Simulation summary

HSE06+D3 run on C4H6N2O4 [P-1], at 1 GPa finished: V/N = 8.5 Å3/atom; vs experiment: C4H6N2O4 (P-1) at ambient pressure: volume 9.08 Å³/atom (150 K, diffraction)
DFT (PBEsol) run on InB3NP3 [Pm], at 9 GPa finished: V/N = 12.0 Å3/atom
PET-OMat-S (machine-learned potential) run on B2Al5As4Sb3 [R3m] finished: V/N = 23.3 Å3/atom
optPBE-vdW run on HgCN2 (mercuric cyanamide) [P21/c] finished: V/N = 16.2 Å3/atom; vs experiment: volume 15.25 Å³/atom (diffraction)
r2SCAN meta-GGA run on Cd5Hg2Se7 [R3m] finished: V/N = 29.1 Å3/atom
r2SCAN meta-GGA run on Ti3Sn [Pm-3m], -0.8% biaxial strain in the (001) plane finished: V/N = 17.8 Å3/atom
MACE-MPA-0 (machine-learned potential) run on TiAu8 [I4/mmm] finished: V/N = 17.9 Å3/atom
DFT (PBEsol) run on Hf3NbRh12 [Im-3m] finished: V/N = 14.6 Å3/atom
MACE-MPA-0 (machine-learned potential) run on GaAl4P4As [I-4] finished: V/N = 21.2 Å3/atom
DFT (PBEsol) run on ZrV2NiSi2 [R-3m] finished: V/N = 16.2 Å3/atom
HISS run on MnCoP2 [P4/mmm], at 6 GPa finished: V/N = 9.8 Å3/atom
r²SCAN+D3(BJ) run on ZrTaSnS6 [Cm] finished: V/N = 21.9 Å3/atom
HSE06 hybrid DFT run on CsRb3Gd4Te8 [R-3m] finished: V/N = 38.9 Å3/atom
r2SCAN meta-GGA run on YB6 (yttrium hexaboride) [Pm-3m], +1% biaxial strain in the (110) plane finished: V/N = 9.9 Å3/atom
SevenNet-0 (machine-learned potential) run on SrCaNi8Sn4 [I422] finished: V/N = 17.0 Å3/atom
r2SCAN meta-GGA run on Ca2LuSbO6 [C2/m] finished: V/N = 13.0 Å3/atom